1. AgCNS (C2/c), +4.5% shear strain between [100] and [010]: GW (G0W0 from r²SCAN) calculated band gap 3.80 eV [measured: AgCNS (C2/c): band gap 3.4 eV (powder, nanostructure, diffuse reflectance)]